Computed values

We ran PET-OMAD-S+D3(BJ) (machine-learned potential) on sphalerite (zinc sulfide) ((111)-plane biaxial strain: +1%) and found that its V/N is 18.9 A^3/atom. Measurements on unstrained ZnS (F-43m) find a volume of 19.09 Å³/atom (diffraction).